According to r2SCAN meta-GGA, the nickel phosphide NiP (No. 61) has a bulk modulus of 163 GPa.

At the r2SCAN+rVV10 level, intermetallic TcGa₂Sn (No. 136) shows a bulk modulus of 114 GPa.

According to r2SCAN meta-GGA, Sc2O2S (P63/mmc) has a bulk modulus of 151 GPa.

At the r2SCAN meta-GGA level, BiAs (Pnma) shows a bulk modulus of 26 GPa.

According to r2SCAN+rVV10, Cu3VSeS3 (Pmn21) has a bulk modulus of 89 GPa.

At the r2SCAN meta-GGA level, CaMnGe (Pnma) shows a bulk modulus of 59 GPa.

According to r2SCAN+U, perovskite GdNiO₃ (No. 62) has a bulk modulus of 184 GPa.

At the r2SCAN meta-GGA level, NaLiB₂C₂ (No. 164) shows a bulk modulus of 151 GPa.

According to r2SCAN meta-GGA, the rubidium cadmium zinc selenide Rb₂CdZn₂Se₄ (No. 72) has a bulk modulus of 24 GPa.

According to r2SCAN meta-GGA, the zirconium nitride ZrN (No. 166) has a bulk modulus of 259 GPa. Experiment gives ZrN (Fm-3m) a bulk modulus of 248 GPa.

At the r2SCAN meta-GGA level, matlockite-type BiOI shows a bulk modulus of 25 GPa.

At the r2SCAN meta-GGA level, the bismuth scandium oxide BiScO₃ (No. 62) shows a bulk modulus of 160 GPa.

At the r2SCAN meta-GGA level, Cu4AlS5 (I-4) shows a bulk modulus of 89 GPa.

According to r2SCAN meta-GGA, the lutetium mercury sulfide Lu₂HgS₄ (No. 227) has a bulk modulus of 70 GPa.

According to r2SCAN+rVV10, the copper indium gallium oxide Cu₂InGaO₄ (No. 164) has a bulk modulus of 157 GPa.

According to r2SCAN meta-GGA, Sr₃Mg₂CdZn₃Sb₆ (No. 10) has a bulk modulus of 44 GPa.